{"compound": "β-beryllia", "method": "DFT (PBEsol)", "calculated E_gap [eV]": 7.1, "observed": "BeO (P63mc): band gap = 10.6 eV"}
{"compound": "rock-salt BaSe", "space_group": "Fm-3m", "system": "-1% uniaxial strain along [111]", "method": "GW (G0W0@PBE)", "calculated E_gap [eV]": 3.0, "observed": "unstrained BaSe (Fm-3m): band gap = 3.58 eV"}
{"compound": "cubic boron nitride", "system": "+2% (111) biaxial strain", "method": "DFT (PBEsol)", "calculated E_gap [eV]": 4.2, "observed": "unstrained BN (zinc blende, F-43m): band gap = 6.1 eV (indirect)"}
{"compound": "YScN2", "space_group": "P-4m2", "system": "in the YGaN2 lattice", "method": "PBE0", "calculated E_gap [eV]": 3.6}
{"compound": "rock-salt strontium monotelluride", "system": "+2.4% (110) biaxial strain", "method": "DFT (PBEsol)", "calculated E_gap [eV]": 1.5, "observed": "unstrained SrTe (Fm-3m): smallest direct gap = 3.6 eV (optical spectroscopy)"}
{"compound": "galena (lead sulphide)", "system": "at a pressure of 1.5 GPa", "method": "LAK", "calculated E_gap [eV]": 1.2, "observed": "PbS (Fm-3m) at ambient pressure: band gap = 0.4 eV (298 K)"}
{"compound": "PbTiSe3", "space_group": "P4mm", "method": "DFT (PBEsol)", "calculated E_gap [eV]": 0.0}
{"compound": "SrMgGe", "space_group": "P-6m2", "method": "DFT (PBE)", "calculated E_gap [eV]": 0.0}
{"compound": "AuCu3-type YIn3", "system": "-4.5% equibiaxial strain in (001), other strain components zero", "method": "DFT-LDA", "calculated E_gap [eV]": 0.0, "observed": "unstrained YIn3 (L1_2, Pm-3m): band gap = 0 eV (a metal, no gap)"}
{"compound": "α-quartz silicon dioxide", "system": "+1% (0001) biaxial strain", "method": "HSE06@PBE", "calculated E_gap [eV]": 7.6, "observed": "unstrained SiO2 (quartz, P3121): band gap = 9.0 eV (approximate)"}
{"compound": "rutile stannic oxide", "space_group": "P42/mnm", "system": "-0.8% (001) biaxial strain", "method": "HSE06@PBE", "calculated E_gap [eV]": 2.8, "observed": "unstrained SnO2 (P42/mnm): band gap = 3.6 eV (0 K)"}
{"compound": "cubic calcium difluoride", "method": "GLLB-SC", "calculated E_gap [eV]": 13.0, "observed": "optical gap = 11.11 eV (single crystal, synchrotron normal-incidence reflectance)"}
{"compound": "ordered In0.5Al0.5Sb", "space_group": "P-4m2", "system": "-2.25% equibiaxial strain in (001), other strain components zero", "method": "HSE06 hybrid DFT", "calculated E_gap [eV]": 1.4}
{"compound": "Ga2AlP2N", "space_group": "I-4m2", "method": "HSE06@PBE", "calculated E_gap [eV]": 1.5}
{"compound": "zinc-blende cadmium(II) telluride", "space_group": "F-43m", "system": "ε_[110] = +0.8%, uniaxial", "method": "HSE06 hybrid DFT", "calculated E_gap [eV]": 1.5, "observed": "unstrained CdTe (F-43m): band gap = 1.5 eV (bulk)"}
{"compound": "PbSn2", "space_group": "Fm-3m", "method": "DFT (PBEsol)", "calculated E_gap [eV]": 0.0}
{"compound": "CaSnF6", "space_group": "Fm-3m", "method": "vdW-DF-C09", "calculated E_gap [eV]": 5.2}
{"compound": "vacancy-ordered double perovskite cesium hexachlorostannate(IV)", "system": "+1% (001) biaxial strain", "method": "HSE06@PBE", "calculated E_gap [eV]": 4.0, "observed": "unstrained Cs2SnCl6 (Fm-3m): optical gap = 4.66 eV (diffuse reflectance)"}
{"compound": "AlBAs2", "space_group": "P3m1", "method": "DFT (PBEsol)", "calculated E_gap [eV]": 0.1}
{"compound": "rock-salt caesium fluoride", "method": "GW (G0W0@PBE)", "calculated E_gap [eV]": 8.2, "observed": "band gap = 9.9 eV (rocksalt)"}
{"compound": "HfPtSi", "space_group": "F-43m", "system": "-0.75% biaxial strain in the (111) plane", "method": "DFT (PBE)", "calculated E_gap [eV]": 1.3}
{"compound": "hcp Sc", "space_group": "P63/mmc", "method": "DFT (PBEsol)", "calculated E_gap [eV]": 0.0, "observed": "band gap = 0 eV (a metal, no gap)"}
{"compound": "ordered Al0.5In0.5N", "space_group": "R-3m", "system": "in the ScInN2 lattice", "method": "HSE06 hybrid DFT", "calculated E_gap [eV]": 1.8, "observed": "Al0.5In0.5N (alloy, wurtzite, P63mc): optical gap = 2.56 eV (film, sputtered on sapphire, degenerate n-type 10^20-10^21 cm-3, Burstein-Moss shifted)"}
{"compound": "B2 PdCu", "space_group": "Pm-3m", "system": "at a pressure of 20 GPa", "method": "DFT (PBE)", "calculated E_gap [eV]": 0.0, "observed": "PdCu (Pm-3m) at ambient pressure: band gap = 0 eV (metallic, no gap)"}